Calculated properties

Q: What does SCAN give for c-hafnium oxide?
A: The mean atomic volume is 11 Å³ per atom.
Measurements on HfO2 (Fm-3m) find a volume of 11.15 Å³/atom (diffraction).